Calculations on ordered Hg$_{0.5}$Zn$_{0.5}$Te [No. 156] with rSCAN (remark: doubtful: it includes the strain energy of another functional's geometry) yield a formation energy of -0.36 eV per atom.
With DFT (r2SCAN), we obtain for Si-III a lattice constant a of 6.643 Å, a density of 2.545 g/cm³, a mean distance to the nearest neighbour of 2.317 Å and a mean distance from Si to its 4 nearest neighbours of 2.374 Å. Experiment gives it a = 6.64 Å (dense form, cubic) and a density of 2.559 g/cm³ (Si-III (gamma), cubic, metastable, after pressure release).
With DFT (PBEsol), we obtain for the (11-20) surface of MgZnO2 [P3m1] (8.2 Å film) a surface energy of 1.24 J/m².
Calculations on a sheet of delta-GaSe [P63mc] (1 layer) with r²SCAN+D3(BJ) yield an electron affinity of 3.50 eV. When GaSe (phase not stated) is measured, the electron affinity is 3.35 eV.
With PBE+D3, we obtain for neutral hydrogen at an interstitial site ($\mathrm{H_{i}}$) in face-centered cubic Au (27-atom cell, from the pure elements) (remark: doubtful: it includes the strain energy of another functional's geometry) a formation energy of 0.78 eV.
With DFT (PBE), we obtain for a (001) film of Ni2GeSi (about 12 Å thick (on the ordered crystal's own axes), with Sn for the outermost Ge) a work function of 4.29 eV.
Calculations on the (110) surface of zinc-blende GaAs [F-43m] (4.1 Å film) with PBE0@PBE yield an ionization potential of 5.99 eV. In experiments on it, the ionisation energy is 5.5 eV (zinc blende, single crystal, (110) face, cleaved in UHV).
Calculations on a neutral single vacancy ($\mathrm{V_{Ru}}$) in face-centered cubic Ru (27-atom cell, from the pure elements) with PET-OMat-S (machine-learned potential) yield a formation energy of 2.48 eV.
Calculations on a sheet of As3SbSe3Te3 with SevenNet-0+D3(BJ) (machine-learned potential) yield a formation energy of -0.04 eV per atom.
With DFT (LDA), we obtain for the (110) surface of CoNi2Cu [P4mm] (7.1 Å film) a calculated band gap of 0.00 eV.
With DFT (PBEsol), we obtain for the (11$\bar{2}$0) face of MgCd$_3$S$_2$Te$_2$ [No. 160] (10.8 Å film) an ionization potential of 5.45 eV.
Calculations on the (100) surface of Ni2Al5 [C2/m] (4.4 Å film) with DFT (r2SCAN) yield a density of states within about 0.2 eV of the Fermi level of 0.538 states/eV per atom.
With LAK, we obtain for a sheet of WSSe [R3m] (3 layers) a calculated band gap of 0.56 eV. Experimentally, WSSe (R3m) has an optical gap of 1.84 eV (film, 1 layer, photoluminescence band centre).
With DFT (LDA), we obtain for Ni4CuAuIn6 [Immm] a volume of 17.4 Å³ per atom.
With r²SCAN+D3(BJ), we obtain for the (100) face of Ga$_3$PSb$_2$ [No. 119] (8.5 Å film) an ionization potential of 4.79 eV.
With PBE+D3, we obtain for a neutral missing gallium atom ($\mathrm{V_{Ga}}$) in ordered In$_{0.5}$Ga$_{0.5}$N [No. 26] (32-atom cell) a calculated widest gap near the Fermi level of 0.289 eV and a calculated gap between filled and empty levels of 0.289 eV. When In0.5Ga0.5N (alloy, wurtzite, P63mc) is measured, the band gap is 1.75 eV (film, 295 K, optical absorption).
With HSEsol, we obtain for indium gallium aluminum nitride (InGaAl2N4) [#82] a calculated smallest direct gap of 3.267 eV.
Calculations on In$_2$Al$_5$P$_6$As [No. 8] with PBE0@PBE yield a calculated widest gap near the Fermi level of 2.554 eV and a calculated gap between filled and empty levels of 2.554 eV.
Calculations on a neutral missing magnesium atom ($\mathrm{V_{Mg}}$) (9-fold site) in YAgMg [No. 157] (27-atom cell, from the pure elements) with rev-vdW-DF2 (remark: doubtful: it includes the strain energy of another functional's geometry) yield a formation energy of 0.64 eV.
Calculations on the (110) face of AlSb [No. 216] (11.0 Å film) with HSE06@PBE yield an electron affinity of 4.01 eV. Measurements on it find an electron affinity of 3.65 eV (single crystal, (110) face, photoelectric threshold minus gap).
With optB88-vdW, we obtain for neutral copper at an interstitial site ($\mathrm{Cu_{i}}$) in ordered GaAs$_{0.5}$Sb$_{0.5}$ [No. 156] (36-atom cell, from the pure elements) (remark: doubtful: it includes the strain energy of another functional's geometry) a formation energy of 1.76 eV.
With DFT (PBE), we obtain for bismuth replacing molybdenum ($\mathrm{Bi_{Mo}}$) in MoNbSe$_4$ [No. 187] (1 in 4) (remark: doubtful) a density of states within about 0.4 eV of the Fermi level of 0.597 states/eV per atom.
Calculations on the (110) face of SnIrO$_4$ [No. 109] (9.3 Å film) with DFT (PBE) (remark: doubtful: it includes the strain energy of another functional's geometry) yield a surface energy of 1.28 J/m².
Calculations on the (10$\bar{1}$0) face of NiAs-type PtSb [No. 194] (14.6 Å film) with DFT (PBE) (remark: doubtful) yield a density of states within about 0.2 eV of the Fermi level of 0.479 states/eV per atom.
With DFT (PBE), we obtain for LiMnAsO4 [Pnma] (remark: not the ground state) a largest spin moment on one atom of 4.137 μB.
Calculations on the (010) face of CoCuAl$_2$ [No. 26] (10.2 Å film) with DFT (PBE) yield a density of states within about 0.2 eV of the Fermi level of 0.599 states/eV per atom.
With vdW-DF2, we obtain for a 2D slab of TiSSe [No. 156] (2 layers) a density of states within about 0.2 eV of the Fermi level of 0.221 states/eV per atom.
Calculations on WGeSi [No. 107] with DFT (PBE) yield a density of states within about 0.4 eV of the Fermi level of 0.211 states/eV per atom.
Calculations on the (11$\bar{2}$0) face of wurtzite ZnTe (6.4 Å film) with DFT (LDA) yield an electron affinity of 3.80 eV. Measurements on ZnTe (cubic, F-43m) find an electron affinity of 3.5 eV.
With DFT (r2SCAN), we obtain for nitrogen replacing boron ($\mathrm{N_{B}}$) in Ni$_2$B [No. 140] (1 in 8) a density of states within about 0.4 eV of the Fermi level of 0.629 states/eV per atom.
Calculations on RbTi2CP [P4mm] with DFT (PBE) yield a volume of 23.7 Å³ per atom.
Calculations on GeSi4C [P3m1] with DFT (PBE) yield a lowest optical phonon at the zone centre (negative if imaginary) of 101.0 cm⁻¹.